Relaxed structures from a DFT study of Mn on Mo's site in MoTe2 (P63/mmc)

They can include metastable forms and reference structures, such as a clean host or a free molecule. Learned potentials proposed many of the starting structures, and made any amorphous part.

A periodic cell (MnMo17Te36, charge +1, net moment 4 μB), relaxed in HSE06:
54
Lattice="10.6266 0 0 5.3133 9.2029 0 0 0 14.1809" pbc="T T T"
Te 5.323 0.997 1.685
Te 8.903 7.19 1.697
Te 12.376 7.181 1.681
Te 1.801 0.972 1.802
Te 3.514 4.077 1.785
Te 7.079 4.098 1.769
Te 10.599 4.153 1.8
Te 5.315 7.147 1.766
Te 8.881 1.037 1.873
Mo 3.635 1.994 3.536
Mo 6.95 2.039 3.536
Mn 10.765 2.132 3.534
Mo 5.296 5.101 3.536
Mo 8.795 5.242 3.537
Mo 12.402 5.223 3.537
Mo 7.158 8.066 3.536
Mo 14.097 8.062 3.535
Mo 10.658 8.198 3.537
Te 8.882 1.037 5.199
Te 1.8 0.972 5.271
Te 3.514 4.076 5.288
Te 7.08 4.097 5.305
Te 10.599 4.151 5.273
Te 5.315 7.147 5.307
Te 5.323 0.996 5.389
Te 8.903 7.189 5.377
Te 12.379 7.182 5.392
Te 3.536 2.043 8.867
Te 7.083 2.043 8.867
Te 10.622 2.042 8.869
Te 5.309 5.11 8.87
Te 8.852 5.111 8.867
Te 12.394 5.108 8.867
Te 7.08 8.178 8.868
Te 10.626 8.181 8.875
Te 14.167 8.18 8.866
Mo 1.772 1.024 10.638
Mo 5.315 1.032 10.638
Mo 8.856 1.025 10.638
Mo 3.54 4.09 10.638
Mo 7.087 4.091 10.638
Mo 10.627 4.093 10.637
Mo 5.314 7.162 10.638
Mo 8.855 7.159 10.638
Mo 12.405 7.157 10.638
Te 3.536 2.043 12.408
Te 7.083 2.044 12.409
Te 10.622 2.043 12.406
Te 5.309 5.11 12.405
Te 8.851 5.11 12.407
Te 12.393 5.108 12.408
Te 7.081 8.178 12.407
Te 10.626 8.18 12.4
Te 14.167 8.179 12.409

A periodic cell (MnMo17Te36, charge +1), relaxed in HSE06 with forces of up to 0.14 eV/Å left:
54
Lattice="10.6266 0 0 5.3133 9.2029 0 0 0 14.1809" pbc="T T T"
Te 5.319 1.006 1.723
Te 8.885 7.179 1.719
Te 12.383 7.175 1.72
Te 1.787 0.997 1.794
Te 8.856 1.022 1.818
Te 3.537 4.09 1.787
Te 7.084 4.099 1.761
Te 10.614 4.129 1.791
Te 5.318 7.154 1.761
Mo 3.6 2.011 3.539
Mo 7.009 2.051 3.538
Mn 10.662 2.071 3.539
Mo 5.324 5.119 3.539
Mo 8.823 5.187 3.539
Mo 12.398 5.185 3.539
Mo 7.129 8.114 3.539
Mo 14.134 8.109 3.539
Mo 10.638 8.188 3.539
Te 1.789 0.996 5.285
Te 8.856 1.022 5.26
Te 3.538 4.089 5.291
Te 7.084 4.098 5.316
Te 10.614 4.126 5.286
Te 5.319 7.152 5.317
Te 5.32 1.005 5.354
Te 8.886 7.177 5.359
Te 12.384 7.174 5.358
Te 3.539 2.044 8.864
Te 7.085 2.044 8.864
Te 10.625 2.044 8.866
Te 5.311 5.111 8.867
Te 8.854 5.112 8.865
Te 12.396 5.111 8.864
Te 7.083 8.18 8.865
Te 10.627 8.181 8.87
Te 14.169 8.181 8.864
Mo 1.774 1.025 10.636
Mo 5.316 1.031 10.635
Mo 8.858 1.026 10.635
Mo 3.542 4.091 10.635
Mo 7.088 4.092 10.635
Mo 10.629 4.094 10.634
Mo 5.316 7.162 10.635
Mo 8.857 7.16 10.635
Mo 12.405 7.159 10.635
Te 3.54 2.044 12.407
Te 7.085 2.045 12.406
Te 10.625 2.045 12.403
Te 5.31 5.111 12.403
Te 8.855 5.112 12.405
Te 12.395 5.111 12.406
Te 7.083 8.18 12.405
Te 10.627 8.181 12.4
Te 14.168 8.181 12.406

A periodic cell (MnMo17Te36, charge -1, net moment 4 μB), relaxed in HSE06:
54
Lattice="10.6266 0 0 5.3133 9.2029 0 0 0 14.1809" pbc="T T T"
Te 5.302 0.977 1.643
Te 8.888 7.226 1.668
Te 12.367 7.199 1.692
Te 1.817 0.982 1.793
Te 3.514 4.08 1.818
Te 7.126 4.079 1.848
Te 10.61 4.122 1.845
Te 5.311 7.151 1.779
Te 8.854 1.027 1.859
Mo 3.682 1.949 3.542
Mo 6.896 1.925 3.541
Mn 10.745 2.001 3.541
Mo 5.298 5.127 3.542
Mo 12.389 5.272 3.542
Mo 8.873 5.352 3.543
Mo 7.164 8.08 3.542
Mo 14.085 8.085 3.543
Mo 10.619 8.213 3.542
Te 8.854 1.027 5.224
Te 7.126 4.078 5.236
Te 10.61 4.121 5.237
Te 1.817 0.982 5.291
Te 3.514 4.08 5.265
Te 5.312 7.151 5.306
Te 5.303 0.977 5.441
Te 8.888 7.226 5.417
Te 12.367 7.199 5.393
Te 3.537 2.048 8.86
Te 7.085 2.048 8.859
Te 10.624 2.047 8.859
Te 5.311 5.11 8.854
Te 8.852 5.112 8.858
Te 12.395 5.112 8.857
Te 7.077 8.181 8.861
Te 10.625 8.182 8.867
Te 14.169 8.183 8.858
Mo 1.77 1.027 10.632
Mo 5.316 1.032 10.633
Mo 8.858 1.028 10.632
Mo 3.543 4.096 10.632
Mo 7.084 4.095 10.633
Mo 10.628 4.096 10.632
Mo 5.313 7.157 10.632
Mo 8.853 7.16 10.632
Mo 12.403 7.159 10.631
Te 3.537 2.048 12.405
Te 7.086 2.047 12.407
Te 10.624 2.047 12.405
Te 5.311 5.111 12.41
Te 8.852 5.112 12.407
Te 12.395 5.112 12.407
Te 7.077 8.181 12.403
Te 10.627 8.18 12.397
Te 14.169 8.182 12.405

A periodic cell (MnMo17Te36, charge -2, net moment 5 μB), relaxed in HSE06 with forces of up to 0.16 eV/Å left:
54
Lattice="10.6266 0 0 5.3133 9.2029 0 0 0 14.1809" pbc="T T T"
Te 8.921 7.188 1.628
Te 5.319 0.969 1.657
Te 12.346 7.171 1.656
Te 8.829 1.007 1.843
Te 3.52 4.081 1.825
Te 7.11 4.08 1.817
Te 10.596 4.152 1.813
Te 5.326 7.203 1.845
Te 1.8 0.996 1.86
Mo 3.721 1.955 3.542
Mo 6.937 1.965 3.539
Mn 10.628 2.121 3.543
Mo 5.325 5.104 3.542
Mo 8.825 5.324 3.542
Mo 12.375 5.282 3.544
Mo 7.321 8.048 3.541
Mo 13.986 8.076 3.542
Mo 10.614 8.178 3.541
Te 1.8 0.996 5.224
Te 8.829 1.006 5.238
Te 5.327 7.202 5.24
Te 3.521 4.081 5.261
Te 7.111 4.077 5.264
Te 10.596 4.152 5.271
Te 5.322 0.971 5.425
Te 12.346 7.173 5.429
Te 8.921 7.19 5.455
Te 3.539 2.045 8.854
Te 7.087 2.046 8.857
Te 10.627 2.043 8.858
Te 5.311 5.11 8.853
Te 8.852 5.109 8.858
Te 12.398 5.108 8.856
Te 7.081 8.179 8.856
Te 10.628 8.181 8.867
Te 14.171 8.18 8.855
Mo 1.776 1.024 10.632
Mo 5.316 1.033 10.633
Mo 8.859 1.023 10.632
Mo 3.545 4.09 10.632
Mo 7.085 4.093 10.634
Mo 10.629 4.093 10.632
Mo 5.316 7.158 10.631
Mo 8.854 7.158 10.633
Mo 12.409 7.156 10.632
Te 3.539 2.045 12.41
Te 7.087 2.045 12.409
Te 10.627 2.043 12.406
Te 5.31 5.112 12.412
Te 8.853 5.109 12.407
Te 12.398 5.108 12.407
Te 7.081 8.179 12.408
Te 10.629 8.18 12.398
Te 14.172 8.179 12.408

A periodic cell (MnMo17Te36, charge -2, net moment 3 μB), relaxed in HSE06:
54
Lattice="10.6266 0 0 5.3133 9.2029 0 0 0 14.1809" pbc="T T T"
Te 5.334 0.985 1.667
Te 8.893 7.208 1.686
Te 12.36 7.185 1.681
Te 1.804 1.016 1.835
Te 8.842 0.994 1.835
Te 3.519 4.079 1.817
Te 7.102 4.09 1.807
Te 10.603 4.126 1.843
Te 5.327 7.158 1.799
Mo 3.703 1.964 3.541
Mo 6.954 1.977 3.541
Mn 10.623 2.044 3.542
Mo 5.312 5.109 3.542
Mo 8.833 5.3 3.542
Mo 12.386 5.27 3.542
Mo 7.2 8.105 3.542
Mo 14.06 8.066 3.542
Mo 10.629 8.195 3.542
Te 1.805 1.017 5.248
Te 8.841 0.993 5.248
Te 10.604 4.127 5.241
Te 3.519 4.079 5.266
Te 7.102 4.088 5.275
Te 5.326 7.158 5.286
Te 5.333 0.985 5.416
Te 8.894 7.209 5.398
Te 12.361 7.186 5.402
Te 3.54 2.047 8.856
Te 7.088 2.047 8.858
Te 10.626 2.047 8.857
Te 5.312 5.11 8.852
Te 8.854 5.112 8.857
Te 12.397 5.109 8.856
Te 7.08 8.181 8.857
Te 10.627 8.182 8.865
Te 14.172 8.181 8.856
Mo 1.774 1.027 10.631
Mo 5.316 1.034 10.633
Mo 8.861 1.025 10.633
Mo 3.545 4.093 10.632
Mo 7.086 4.095 10.633
Mo 10.629 4.095 10.633
Mo 5.316 7.157 10.631
Mo 8.854 7.16 10.633
Mo 12.407 7.158 10.632
Te 3.54 2.046 12.409
Te 7.088 2.046 12.408
Te 10.627 2.045 12.408
Te 5.312 5.111 12.413
Te 8.853 5.112 12.409
Te 12.398 5.11 12.409
Te 7.08 8.182 12.406
Te 10.628 8.181 12.4
Te 14.172 8.18 12.407

A periodic cell (MnMo17Te36, net moment 3 μB), relaxed in HSE06:
54
Lattice="10.6266 0 0 5.3133 9.2029 0 0 0 14.1809" pbc="T T T"
Te 5.315 0.973 1.706
Te 8.893 7.167 1.68
Te 12.364 7.165 1.708
Te 1.802 0.952 1.815
Te 3.517 4.063 1.82
Te 7.086 4.075 1.783
Te 10.594 4.135 1.813
Te 5.313 7.142 1.78
Te 8.865 1.013 1.866
Mo 3.634 1.948 3.545
Mo 6.965 2.021 3.546
Mn 10.715 2.085 3.545
Mo 5.329 5.106 3.545
Mo 12.371 5.22 3.545
Mo 8.792 5.255 3.546
Mo 7.184 8.03 3.544
Mo 14.106 8.063 3.545
Mo 10.622 8.168 3.545
Te 8.866 1.012 5.225
Te 1.802 0.952 5.276
Te 3.517 4.062 5.27
Te 7.086 4.074 5.308
Te 10.594 4.135 5.277
Te 5.313 7.142 5.31
Te 5.314 0.972 5.385
Te 8.893 7.167 5.41
Te 12.366 7.165 5.382
Te 3.537 2.03 8.862
Te 7.083 2.03 8.863
Te 10.623 2.03 8.863
Te 5.308 5.095 8.863
Te 8.851 5.095 8.865
Te 12.395 5.095 8.862
Te 7.079 8.165 8.865
Te 10.626 8.168 8.871
Te 14.167 8.166 8.863
Mo 1.771 1.011 10.636
Mo 5.314 1.016 10.636
Mo 8.857 1.011 10.636
Mo 3.54 4.077 10.636
Mo 7.083 4.077 10.636
Mo 10.627 4.078 10.635
Mo 5.312 7.144 10.635
Mo 8.854 7.145 10.636
Mo 12.403 7.143 10.635
Te 3.537 2.03 12.41
Te 7.084 2.029 12.409
Te 10.624 2.029 12.408
Te 5.307 5.095 12.409
Te 8.851 5.095 12.406
Te 12.394 5.095 12.409
Te 7.079 8.164 12.406
Te 10.627 8.165 12.4
Te 14.167 8.165 12.408

A periodic cell (MnMo17Te36, charge +1, net moment 2 μB), relaxed in DD-RSH-CAM:
54
Lattice="10.6266 0 0 5.3133 9.2029 0 0 0 14.1809" pbc="T T T"
Te 5.318 0.999 1.709
Te 10.612 4.223 1.743
Te 8.9 7.186 1.673
Te 12.367 7.183 1.692
Te 1.814 0.951 1.799
Te 8.841 0.993 1.809
Te 3.524 4.079 1.79
Te 7.096 4.1 1.768
Te 5.318 7.141 1.758
Mo 3.623 2.003 3.539
Mo 6.999 2.042 3.539
Mn 10.656 2.17 3.542
Mo 5.316 5.11 3.539
Mo 8.823 5.242 3.54
Mo 12.392 5.223 3.54
Mo 7.162 8.033 3.538
Mo 14.109 8.066 3.538
Mo 10.626 8.186 3.54
Te 1.816 0.949 5.282
Te 8.84 0.992 5.27
Te 3.525 4.078 5.29
Te 7.096 4.098 5.31
Te 10.612 4.223 5.337
Te 5.319 7.139 5.32
Te 5.319 0.998 5.369
Te 8.9 7.186 5.406
Te 12.37 7.184 5.387
Te 3.538 2.042 8.858
Te 7.085 2.042 8.859
Te 10.625 2.042 8.859
Te 5.311 5.107 8.86
Te 8.852 5.11 8.862
Te 12.398 5.109 8.86
Te 7.081 8.178 8.861
Te 10.627 8.182 8.867
Te 14.17 8.178 8.859
Mo 1.773 1.025 10.635
Mo 5.316 1.03 10.635
Mo 8.859 1.025 10.635
Mo 3.544 4.089 10.634
Mo 7.087 4.089 10.635
Mo 10.63 4.09 10.634
Mo 5.315 7.157 10.634
Mo 8.856 7.16 10.635
Mo 12.405 7.158 10.634
Te 3.539 2.043 12.412
Te 7.085 2.043 12.412
Te 10.625 2.043 12.41
Te 5.311 5.108 12.409
Te 8.853 5.109 12.406
Te 12.397 5.109 12.408
Te 7.081 8.177 12.408
Te 10.628 8.18 12.402
Te 14.169 8.178 12.409

A periodic cell (MnMo17Te36, charge +1), relaxed in DD-RSH-CAM with forces of up to 0.20 eV/Å left:
54
Lattice="10.6266 0 0 5.3133 9.2029 0 0 0 14.1809" pbc="T T T"
Te 5.318 1.006 1.71
Te 10.611 4.194 1.748
Te 8.891 7.182 1.7
Te 12.377 7.179 1.712
Te 1.817 0.964 1.778
Te 8.826 0.995 1.787
Te 3.532 4.085 1.789
Te 7.095 4.096 1.772
Te 5.319 7.15 1.767
Mo 3.612 1.999 3.539
Mo 7.001 2.031 3.538
Mn 10.639 2.12 3.542
Mo 5.321 5.115 3.54
Mo 8.837 5.219 3.54
Mo 12.39 5.199 3.541
Mo 7.156 8.094 3.54
Mo 14.12 8.1 3.541
Mo 10.631 8.19 3.54
Te 1.823 0.962 5.304
Te 8.822 0.994 5.293
Te 3.533 4.083 5.29
Te 7.095 4.094 5.306
Te 10.611 4.192 5.332
Te 5.32 7.149 5.314
Te 5.319 1.005 5.368
Te 8.892 7.18 5.381
Te 12.377 7.177 5.369
Te 3.538 2.042 8.858
Te 7.085 2.043 8.859
Te 10.626 2.043 8.859
Te 5.311 5.108 8.859
Te 8.853 5.11 8.862
Te 12.398 5.11 8.86
Te 7.081 8.179 8.861
Te 10.627 8.181 8.867
Te 14.17 8.179 8.859
Mo 1.774 1.026 10.635
Mo 5.317 1.032 10.634
Mo 8.86 1.026 10.634
Mo 3.545 4.09 10.634
Mo 7.086 4.091 10.634
Mo 10.63 4.092 10.633
Mo 5.316 7.158 10.634
Mo 8.857 7.16 10.634
Mo 12.406 7.159 10.634
Te 3.539 2.043 12.41
Te 7.086 2.044 12.411
Te 10.625 2.044 12.409
Te 5.311 5.108 12.408
Te 8.853 5.11 12.406
Te 12.397 5.11 12.407
Te 7.082 8.178 12.407
Te 10.627 8.181 12.4
Te 14.169 8.179 12.408

A periodic cell (MnMo17Te36, net moment 1 μB), relaxed in DD-RSH-CAM:
54
Lattice="10.6266 0 0 5.3133 9.2029 0 0 0 14.1809" pbc="T T T"
Te 5.314 0.978 1.702
Te 8.881 7.165 1.696
Te 12.35 7.17 1.69
Te 1.816 0.94 1.79
Te 8.834 0.976 1.826
Te 3.51 4.061 1.821
Te 7.085 4.074 1.784
Te 10.604 4.185 1.766
Te 5.305 7.132 1.778
Mo 3.63 1.954 3.546
Mo 6.977 2.011 3.546
Mn 10.678 2.103 3.547
Mo 5.318 5.098 3.546
Mo 8.817 5.219 3.547
Mo 12.357 5.23 3.546
Mo 7.159 8.035 3.546
Mo 14.082 8.048 3.545
Mo 10.62 8.178 3.546
Te 1.818 0.939 5.305
Te 8.834 0.974 5.266
Te 3.51 4.061 5.271
Te 7.085 4.072 5.308
Te 10.604 4.186 5.326
Te 5.305 7.131 5.315
Te 5.314 0.977 5.39
Te 8.882 7.165 5.396
Te 12.353 7.17 5.402
Te 3.538 2.03 8.858
Te 7.084 2.029 8.86
Te 10.624 2.029 8.861
Te 5.31 5.094 8.859
Te 8.851 5.097 8.862
Te 12.396 5.096 8.86
Te 7.079 8.165 8.862
Te 10.624 8.168 8.867
Te 14.169 8.166 8.86
Mo 1.773 1.011 10.637
Mo 5.315 1.016 10.637
Mo 8.858 1.011 10.637
Mo 3.542 4.076 10.636
Mo 7.084 4.076 10.637
Mo 10.628 4.079 10.636
Mo 5.313 7.143 10.636
Mo 8.854 7.146 10.637
Mo 12.403 7.144 10.635
Te 3.539 2.03 12.415
Te 7.084 2.029 12.415
Te 10.624 2.03 12.412
Te 5.309 5.094 12.414
Te 8.852 5.096 12.411
Te 12.396 5.096 12.412
Te 7.079 8.164 12.411
Te 10.626 8.166 12.406
Te 14.168 8.165 12.412

A periodic cell (MnMo17Te36, charge -1, net moment 2 μB), relaxed in DD-RSH-CAM:
54
Lattice="10.6266 0 0 5.3133 9.2029 0 0 0 14.1809" pbc="T T T"
Te 5.32 0.978 1.668
Te 8.911 7.187 1.672
Te 12.356 7.185 1.663
Te 1.858 0.955 1.761
Te 3.507 4.074 1.833
Te 7.089 4.093 1.79
Te 10.602 4.194 1.769
Te 5.317 7.173 1.807
Te 8.843 1.019 1.853
Mo 3.655 1.937 3.542
Mo 6.918 1.997 3.542
Mn 10.771 2.108 3.541
Mo 5.321 5.112 3.542
Mo 8.818 5.275 3.542
Mo 12.357 5.27 3.541
Mo 7.226 8.08 3.542
Mo 14.023 8.065 3.543
Mo 10.648 8.188 3.542
Te 8.846 1.021 5.231
Te 3.507 4.075 5.25
Te 1.858 0.954 5.325
Te 7.09 4.093 5.292
Te 10.604 4.193 5.31
Te 5.318 7.172 5.279
Te 5.318 0.977 5.415
Te 8.911 7.186 5.411
Te 12.355 7.184 5.422
Te 5.307 5.109 8.849
Te 3.539 2.045 8.855
Te 7.085 2.045 8.856
Te 10.625 2.044 8.855
Te 8.849 5.109 8.857
Te 12.395 5.11 8.854
Te 7.077 8.177 8.857
Te 10.623 8.181 8.863
Te 14.169 8.182 8.853
Mo 1.773 1.024 10.632
Mo 5.315 1.03 10.634
Mo 8.859 1.026 10.632
Mo 3.542 4.093 10.633
Mo 7.08 4.093 10.633
Mo 10.627 4.093 10.633
Mo 5.312 7.156 10.632
Mo 8.853 7.158 10.632
Mo 12.403 7.159 10.631
Te 3.538 2.045 12.411
Te 7.086 2.045 12.411
Te 10.625 2.044 12.409
Te 5.306 5.11 12.415
Te 8.849 5.108 12.408
Te 12.395 5.11 12.41
Te 7.078 8.176 12.407
Te 10.625 8.178 12.401
Te 14.169 8.181 12.409

A periodic cell (MnMo17Te36, charge -2, net moment 3 μB), relaxed in DD-RSH-CAM:
54
Lattice="10.6266 0 0 5.3133 9.2029 0 0 0 14.1809" pbc="T T T"
Te 12.373 7.204 1.647
Te 5.335 0.977 1.664
Te 8.917 7.193 1.698
Te 1.835 0.971 1.791
Te 8.797 0.995 1.797
Te 3.501 4.078 1.839
Te 7.096 4.101 1.8
Te 10.619 4.155 1.81
Te 5.32 7.17 1.796
Mo 3.689 1.926 3.539
Mo 6.934 1.997 3.542
Mn 10.623 2.01 3.54
Mo 5.317 5.125 3.542
Mo 8.839 5.271 3.542
Mo 12.373 5.33 3.541
Mo 7.201 8.092 3.542
Mo 14.048 8.076 3.543
Mo 10.671 8.186 3.542
Te 3.5 4.077 5.242
Te 1.831 0.971 5.289
Te 8.797 0.996 5.287
Te 7.097 4.101 5.283
Te 10.619 4.155 5.271
Te 5.321 7.167 5.291
Te 5.33 0.977 5.419
Te 8.916 7.194 5.387
Te 12.372 7.203 5.437
Te 5.311 5.111 8.846
Te 3.54 2.047 8.854
Te 7.087 2.048 8.854
Te 10.627 2.046 8.854
Te 8.854 5.111 8.852
Te 12.397 5.111 8.852
Te 7.082 8.18 8.852
Te 10.627 8.183 8.861
Te 14.173 8.183 8.853
Mo 1.775 1.025 10.632
Mo 5.317 1.033 10.634
Mo 8.86 1.028 10.632
Mo 3.545 4.095 10.633
Mo 7.084 4.096 10.633
Mo 10.629 4.096 10.633
Mo 5.317 7.157 10.631
Mo 8.855 7.159 10.631
Mo 12.405 7.159 10.632
Te 3.539 2.047 12.413
Te 7.088 2.049 12.413
Te 10.627 2.045 12.412
Te 5.311 5.112 12.418
Te 8.853 5.112 12.412
Te 12.397 5.11 12.413
Te 7.082 8.179 12.412
Te 10.626 8.18 12.403
Te 14.173 8.182 12.409

A periodic cell (MnMo17Te36, charge -2, net moment 3 μB), relaxed in DD-RSH-CAM with forces of up to 0.17 eV/Å left:
54
Lattice="10.6266 0 0 5.3133 9.2029 0 0 0 14.1809" pbc="T T T"
Te 1.876 0.952 1.741
Te 5.332 0.986 1.668
Te 8.915 7.179 1.684
Te 12.359 7.187 1.651
Te 8.793 0.988 1.797
Te 3.499 4.075 1.827
Te 7.089 4.102 1.795
Te 10.609 4.159 1.779
Te 5.321 7.195 1.815
Mo 3.684 1.945 3.542
Mo 6.944 1.998 3.541
Mn 10.648 1.966 3.542
Mo 5.307 5.133 3.541
Mo 8.834 5.269 3.54
Mo 12.371 5.309 3.541
Mo 7.243 8.123 3.542
Mo 14.012 8.099 3.543
Mo 10.659 8.189 3.541
Te 1.876 0.953 5.343
Te 8.792 0.989 5.286
Te 3.498 4.076 5.256
Te 7.09 4.102 5.287
Te 10.61 4.16 5.307
Te 5.321 7.194 5.269
Te 5.332 0.984 5.415
Te 8.916 7.177 5.398
Te 12.358 7.185 5.432
Te 5.309 5.113 8.849
Te 8.855 5.111 8.85
Te 12.396 5.111 8.848
Te 3.54 2.048 8.852
Te 7.084 2.05 8.856
Te 10.627 2.049 8.853
Te 7.081 8.181 8.851
Te 10.623 8.183 8.864
Te 14.172 8.184 8.856
Mo 1.777 1.026 10.631
Mo 5.315 1.033 10.634
Mo 8.861 1.03 10.632
Mo 3.544 4.095 10.633
Mo 7.084 4.098 10.632
Mo 10.63 4.099 10.634
Mo 5.318 7.158 10.633
Mo 8.852 7.157 10.632
Mo 12.405 7.158 10.631
Te 3.539 2.047 12.415
Te 7.087 2.049 12.41
Te 10.628 2.047 12.411
Te 5.31 5.113 12.415
Te 8.853 5.111 12.416
Te 12.396 5.111 12.415
Te 7.082 8.182 12.412
Te 10.625 8.178 12.401
Te 14.172 8.182 12.408

A periodic cell (MnMo17Te36, charge -3), relaxed in DD-RSH-CAM:
54
Lattice="10.6266 0 0 5.3133 9.2029 0 0 0 14.1809" pbc="T T T"
Te 5.319 0.992 1.691
Te 12.369 7.187 1.695
Te 1.745 1.019 1.843
Te 3.489 4.063 1.845
Te 7.07 4.098 1.774
Te 10.611 4.076 1.836
Te 5.311 7.142 1.779
Te 8.874 7.169 1.773
Te 8.849 1.02 1.881
Mo 6.926 2.052 3.549
Mo 12.349 5.272 3.55
Mo 7.107 8.107 3.549
Mo 3.659 1.934 3.55
Mn 10.612 2.044 3.551
Mo 5.318 5.113 3.55
Mo 8.808 5.163 3.551
Mo 14.094 8.039 3.553
Mo 10.661 8.201 3.55
Te 8.848 1.018 5.222
Te 1.748 1.018 5.258
Te 3.487 4.066 5.255
Te 7.07 4.098 5.323
Te 10.61 4.072 5.264
Te 5.313 7.141 5.325
Te 8.873 7.169 5.327
Te 5.318 0.991 5.41
Te 12.37 7.186 5.406
Te 3.541 2.045 8.858
Te 7.087 2.045 8.86
Te 10.627 2.047 8.858
Te 5.312 5.111 8.853
Te 8.855 5.111 8.86
Te 12.397 5.109 8.858
Te 7.082 8.178 8.855
Te 10.626 8.183 8.865
Te 14.173 8.184 8.857
Mo 1.774 1.022 10.637
Mo 5.317 1.032 10.643
Mo 8.862 1.028 10.641
Mo 3.547 4.094 10.641
Mo 7.084 4.094 10.641
Mo 10.629 4.095 10.644
Mo 5.317 7.157 10.64
Mo 8.854 7.16 10.641
Mo 12.406 7.159 10.638
Te 3.538 2.045 12.424
Te 7.089 2.046 12.425
Te 10.629 2.044 12.424
Te 5.312 5.111 12.428
Te 8.851 5.112 12.424
Te 12.398 5.111 12.423
Te 7.082 8.181 12.423
Te 10.627 8.179 12.416
Te 14.171 8.182 12.42

A periodic cell (MnMo17Te36, charge -3, net moment 4 μB), relaxed in DD-RSH-CAM:
54
Lattice="10.6266 0 0 5.3133 9.2029 0 0 0 14.1809" pbc="T T T"
Te 5.311 0.973 1.672
Te 10.601 4.189 1.749
Te 8.897 7.175 1.712
Te 12.36 7.196 1.667
Te 1.819 0.932 1.756
Te 8.782 0.99 1.811
Te 7.085 4.09 1.807
Te 5.305 7.158 1.809
Te 3.472 4.055 1.852
Mo 3.646 1.903 3.549
Mn 10.625 2.04 3.55
Mo 5.298 5.105 3.55
Mo 8.848 5.244 3.549
Mo 12.341 5.306 3.55
Mo 6.914 1.991 3.55
Mo 7.199 8.081 3.552
Mo 14.031 8.081 3.551
Mo 10.653 8.19 3.55
Te 3.472 4.055 5.247
Te 1.818 0.93 5.345
Te 8.781 0.991 5.29
Te 7.085 4.091 5.291
Te 5.305 7.157 5.295
Te 5.308 0.973 5.429
Te 10.601 4.186 5.351
Te 8.899 7.172 5.388
Te 12.36 7.195 5.434
Te 3.542 2.045 8.858
Te 7.086 2.049 8.864
Te 10.631 2.05 8.864
Te 5.306 5.109 8.851
Te 8.854 5.111 8.86
Te 12.396 5.114 8.856
Te 7.082 8.176 8.858
Te 10.624 8.18 8.869
Te 14.174 8.182 8.864
Mo 1.783 1.022 10.639
Mo 5.317 1.031 10.642
Mo 8.861 1.029 10.641
Mo 3.544 4.094 10.641
Mo 7.076 4.099 10.641
Mo 10.632 4.104 10.644
Mo 5.317 7.149 10.641
Mo 8.852 7.156 10.64
Mo 12.406 7.159 10.641
Te 3.541 2.044 12.424
Te 7.087 2.048 12.419
Te 10.632 2.047 12.418
Te 5.306 5.109 12.431
Te 8.85 5.111 12.425
Te 12.398 5.113 12.425
Te 7.083 8.177 12.421
Te 10.624 8.177 12.413
Te 14.175 8.181 12.417

A periodic cell (MnMo17Te36, charge -3, net moment 4 μB), relaxed in DD-RSH-CAM with forces of up to 0.11 eV/Å left:
54
Lattice="10.6266 0 0 5.3133 9.2029 0 0 0 14.1809" pbc="T T T"
Te 12.374 7.206 1.65
Te 5.336 0.977 1.663
Te 8.916 7.194 1.704
Te 1.829 0.972 1.796
Te 8.801 0.996 1.802
Te 3.501 4.075 1.845
Te 7.097 4.102 1.797
Te 10.617 4.154 1.807
Te 5.32 7.165 1.788
Mo 3.691 1.92 3.541
Mo 6.934 2.003 3.542
Mn 10.623 2.023 3.543
Mo 5.32 5.127 3.541
Mo 8.839 5.264 3.542
Mo 12.368 5.33 3.541
Mo 7.191 8.091 3.541
Mo 14.056 8.072 3.541
Mo 10.673 8.191 3.543
Te 3.501 4.075 5.236
Te 1.828 0.971 5.288
Te 8.8 0.996 5.28
Te 7.098 4.103 5.285
Te 10.62 4.156 5.28
Te 5.319 7.165 5.296
Te 5.333 0.977 5.42
Te 8.914 7.193 5.381
Te 12.375 7.205 5.434
Te 3.527 2.057 8.846
Te 10.657 2.054 8.824
Te 12.393 5.05 8.785
Te 7.085 2.066 8.853
Te 5.298 5.113 8.86
Te 8.868 5.114 8.867
Te 7.079 8.18 8.853
Te 10.649 8.19 8.896
Te 14.131 8.202 8.911
Mo 1.774 1.026 10.633
Mo 5.284 1.096 10.633
Mo 8.916 1.129 10.634
Mo 3.505 4.096 10.632
Mo 7.088 4.105 10.632
Mo 10.672 4.082 10.632
Mo 12.385 6.981 10.631
Mo 5.328 7.155 10.632
Mo 8.848 7.161 10.631
Te 3.527 2.058 12.42
Te 7.085 2.067 12.414
Te 10.659 2.054 12.443
Te 5.298 5.112 12.403
Te 8.867 5.114 12.395
Te 7.081 8.178 12.41
Te 10.649 8.186 12.366
Te 14.13 8.199 12.355
Te 12.394 5.051 12.478

A periodic cell (MnMo17Te36, charge -3, net moment 4 μB), relaxed in DD-RSH-CAM:
54
Lattice="10.6266 0 0 5.3133 9.2029 0 0 0 14.1809" pbc="T T T"
Te 1.886 0.946 1.726
Te 5.33 0.984 1.676
Te 8.915 7.173 1.683
Te 12.356 7.186 1.655
Te 8.792 0.995 1.787
Te 3.5 4.075 1.83
Te 7.084 4.101 1.792
Te 10.602 4.162 1.781
Te 5.321 7.207 1.823
Mo 3.679 1.943 3.544
Mn 10.656 1.944 3.541
Mo 6.951 1.998 3.54
Mo 5.307 5.127 3.542
Mo 8.823 5.266 3.54
Mo 12.375 5.304 3.542
Mo 7.256 8.128 3.542
Mo 14.009 8.114 3.542
Mo 10.652 8.179 3.542
Te 8.794 0.997 5.292
Te 3.501 4.076 5.255
Te 7.085 4.101 5.29
Te 10.603 4.163 5.304
Te 5.32 7.208 5.261
Te 1.887 0.946 5.358
Te 5.334 0.984 5.408
Te 8.916 7.17 5.4
Te 12.357 7.186 5.43
Te 3.528 2.059 8.849
Te 10.657 2.055 8.826
Te 12.395 5.055 8.783
Te 7.082 2.069 8.853
Te 5.295 5.116 8.86
Te 8.866 5.114 8.87
Te 7.078 8.177 8.851
Te 10.646 8.191 8.895
Te 14.132 8.203 8.911
Mo 1.777 1.025 10.632
Mo 5.289 1.093 10.634
Mo 8.912 1.131 10.634
Mo 3.503 4.1 10.633
Mo 7.083 4.107 10.632
Mo 10.675 4.085 10.633
Mo 12.385 6.986 10.63
Mo 5.326 7.155 10.633
Mo 8.845 7.164 10.631
Te 3.527 2.058 12.418
Te 7.084 2.07 12.414
Te 10.659 2.055 12.439
Te 5.296 5.115 12.405
Te 8.866 5.114 12.394
Te 7.081 8.177 12.412
Te 10.648 8.185 12.367
Te 14.13 8.2 12.355
Te 12.396 5.057 12.479
